| formula | symmetry | case | functional | result | expt. |
|---|---|---|---|---|---|
| NaLaZr2O6 | Imm2 | +3.6% biaxial strain in the (001) plane | GGA-PBEsol | length of lattice vector a 5.990 Å; unit cell dimension b 8.346 Å; c 5.571 Å; volumetric mass density 5.251 g/cm^3; mean nearest-neighbour (NN) spacing 2.154 Å; shortest bond length from La to its first coordination sphere 2.346 Å | - |
| SbVBr8 | P2 | -4.5% (010) biaxial strain | PBE+D3(BJ) | length of lattice vector a 6.133 Å; unit cell dimension b 7.975 Å; c 6.267 Å; volumetric mass density 4.639 g/cm^3; mean nearest-neighbour (NN) spacing 2.473 Å; shortest bond length from V to its first coordination sphere 2.316 Å | - |
| TlSe-type InGaSe2 | I4/mcm | -1.5% (110) biaxial strain | r²SCAN | length of lattice vector a 8.111 Å; c 6.236 Å; volumetric mass density 5.547 g/cm^3; mean nearest-neighbour (NN) spacing 2.599 Å; shortest bond length from Ga to its first coordination sphere 2.424 Å; longest Ga bond length in the first coordination shell 2.429 Å | unstrained InGaSe2 (I4/mcm): a = 8.051, c = 6.317 Å (X-ray diffraction) |
| MnFeB8 | P2/m | under uniaxial strain of -2% in the [001] direction | GGA-PBE | length of lattice vector a 4.575 Å; unit cell dimension b 2.993 Å; c 5.201 Å; volumetric mass density 4.599 g/cm^3; mean nearest-neighbour (NN) spacing 1.746 Å; shortest bond length from Fe to its first coordination sphere 1.979 Å | - |